Computed values

Formula & Symmetry & System & Functional & Calculated E$_{gap}$ [eV] & observed \\
\hline
ordered Zn$_{0.25}$Cd$_{0.75}$O & P$\bar{4}$3m & +0.5% biaxial strain in the (001) plane & WC & 0.00 & unstrained Zn0.25Cd0.75O (alloy, Fm-3m): optical gap 2.8 eV \\
CoTi & P$\bar{6}$m2 & - & r2SCAN & 0.00 & CoTi (Pm-3m): band gap 0 eV (a metal, no gap) \\